We ran r2SCAN+rVV10 on SrLa2Te4 [I-42d] and found that its density is 6.26 g/cm3, its decomposition energy (negative if stable) is 0 meV/atom and its cohesive energy per atom is 4.82 eV atom⁻¹.
When Hf2BN [Cmcm] is calculated with r2SCAN, the density is 12.92 g/cm3, the decomposition energy (negative if stable) is 62 meV/atom, the cohesive energy per atom is 7.32 eV atom⁻¹ and the DOS at E_F is 0.23 per eV per atom.
When MgCdS2 [R-3m] is calculated with r2SCAN+rVV10, the V/N is 18.8 Å^3/atom.
We ran r2SCAN on Mg16Sn8Ge8BiP31(1 1 -1) [P1] and found that its surface formation energy is 0.76 J/m2.
When a neutral La vacancy in La2Rh2In [P4/mbm] (La-rich) is calculated with r2SCAN, the energy of formation is 3.10 eV.
We ran PBEsol on CeMgSn(0 0 1) [Pnma] and found that its surface formation energy is 1.03 J/m2.
We ran r2SCAN on LuPa2O6 [Immm] and found that its density is 10.42 g/cm3, its decomposition energy (negative if stable) is -2 meV/atom, its cohesive energy per atom is 7.69 eV atom⁻¹ and its DOS at E_F is 0.31 per eV per atom.
We ran r2SCAN+U on GaMoO4 [I4_1md] and found that its net spin moment is 0.00 μ_B/atom.
When Ca3PdN(1 1 0) [Pm-3m] is calculated with r2SCAN, the surface formation energy is 0.78 J/m2.
We ran r2SCAN on CaCuIn2 [Cmcm] and found that its V/N is 22.1 Å^3/atom. Experiment gives it a volume of 22.09 Å³/atom (diffraction).
We ran r2SCAN+rVV10 on lanthanum borate [Pnma] and found that its shear modulus is 53 GPa and its tensile modulus is 138 GPa.
When Bi24SnGeO40 [P23] is calculated with HSEsol, the calculated band gap including spin-orbit coupling is 3.22 eV, the density is 9.40 g/cm3 and the decomposition energy (negative if stable) is 9 meV/atom.
We ran r2SCAN+rVV10 on Hf6RuMo11O48 [Cm] and found that its density is 5.03 g/cm3, its decomposition energy (negative if stable) is 38 meV/atom and its cohesive energy per atom is 6.25 eV atom⁻¹.
When AuScO2(10-10) [P6_3/mmc] is calculated with r2SCAN, the ΔE_ads of H2O is -0.87 eV.
When Y2TlPb3 [Amm2] is calculated with r2SCAN, the net spin moment is 0.00 μ_B/atom.
We ran r2SCAN on the lithium interstitial in InIr2O6 [P2_1/m] and found that its ΔV on adding one Li atom is 3.8 Å^3 and its change in total cell magnetisation on addition of one lithium atom is 0.12 Bohr magnetons.